| crystal | space group | case | functional | remark | highest phonon wavenumber at q = 0 (without LO–TO splitting) [cm⁻¹] | experiment |
|---|---|---|---|---|---|---|
| W$_2$IrCu | Pmm2, #25 | - | PET-OMat-S (machine-learned potential) | without LO-TO splitting | 219 | - |
| Fe2CoPt | Pmmm | - | MACE-MPA-0 (machine-learned potential) | without LO-TO splitting | 218 | - |
| SrCaCd$_4$P$_4$ | C2/m, #12 | - | PBEsol | without LO-TO splitting | 293 | - |
| La$_2$ScAlO$_6$ | P4/mmm, #123 | - | MACE-MPA-0 (machine-learned potential) | without LO-TO splitting | 711 | - |
| ordered HgS$_{0.5}$Te$_{0.5}$ | P6$_3$mc, #186 | - | Stillinger-Weber (force field) | without LO-TO splitting | 329 | - |
| B$_2$NP | R3m, #160 | - | PBEsol | without LO-TO splitting | 986 | - |
| Cu$_2$GeO$_2$ | C2/c, #15 | - | PBE | without LO-TO splitting | 563 | - |
| ZnO | F-43m | -1.5% biaxial strain in the (111) plane | rigid-ion Morse (force field) | without LO-TO splitting | 497 | unstrained ZnO (P63mc): highest zone-centre phonon 551.7 cm⁻¹ (single crystal, 10 K, inelastic neutron scattering) |
| rock-salt BaS | Fm-3m | - | LDA | without LO-TO splitting | 153 | highest zone-centre phonon 150 cm⁻¹ (infrared reflection TO mode) |
| WS$_2$ | - | two-dimensional (2D) nanosheet, uniaxially strained in-plane by +3.2%, normal to a shortest lattice vector, remaining dimensions unchanged | Stillinger-Weber (force field) | without LO-TO splitting | 486 | - |
| Ir2Pd | I4/mmm | -1.5% uniaxial strain along [001] | PET-MAD-S 1.6 (machine-learned potential) | without LO-TO splitting | 196 | - |
| MoP | P$\bar{6}$m2, #187 | +1.2% biaxial strain parallel to (0001) | PET-OMat-S (machine-learned potential) | without LO-TO splitting | 396 | unstrained MoP (P-6m2): highest zone-centre phonon 409 cm⁻¹ (single crystal, Raman at room temperature) |
| BN | P$\bar{6}$m2, #187 | +1% biaxial strain parallel to (0001) | GFN1-xTB (tight binding) | without LO-TO splitting | 1196 | unstrained BN (hexagonal, AA' stacking, P63/mmc): highest zone-centre phonon 1366 cm⁻¹ (Raman spectroscopy) |
| ordered Ga$_{0.75}$Al$_{0.25}$As | P$\bar{4}$m2, #115 | (001) plane strained biaxially by +2%, remaining dimensions unchanged | PET-OMat-S (machine-learned potential) | without LO-TO splitting | 350 | - |
| LaAlTa$_2$O$_8$ | P2, #3 | - | PBE | without LO-TO splitting | 799 | - |
| BeMg$_3$O$_4$ | Cm, #8 | - | MACE-MPA-0 (machine-learned potential) | without LO-TO splitting | 678 | - |
| zinc-blende HgSe | F$\bar{4}$3m, #216 | (111) plane strained biaxially by +2.4%, remaining dimensions unchanged | LDA | without LO-TO splitting | 125 | unstrained HgSe (F-43m): highest zone-centre phonon 133 cm⁻¹ (90 K, Raman scattering) |
| Na2LiNbO4 | P-6m2 | - | MACE-MPA-0 (machine-learned potential) | without LO-TO splitting | 799 | - |
| Co$_4$Ag$_3$Al$_7$ | P3m1, #156 | - | SevenNet-l3i5 (machine-learned potential) | without LO-TO splitting | 397 | - |
| MnGe$_3$S$_2$Se$_2$ | Imm2, #44 | - | MACE-MPA-0 (machine-learned potential) | without LO-TO splitting | 208 | - |
| tetragonal WO$_3$ | P4/nmm, #129 | - | PBEsol | without LO-TO splitting | 1035 | - |
| CsRbZrCl6 | F-43m | - | SevenNet-0 (machine-learned potential) | without LO-TO splitting | 306 | - |
| HfN | P6$_3$/mmc, #194 | at a pressure of 5 GPa | PBE | without LO-TO splitting | 664 | - |
| TiSiC$_2$ | P$\bar{4}$m2, #115 | - | MACE-MPA-0 (machine-learned potential) | without LO-TO splitting | 520 | - |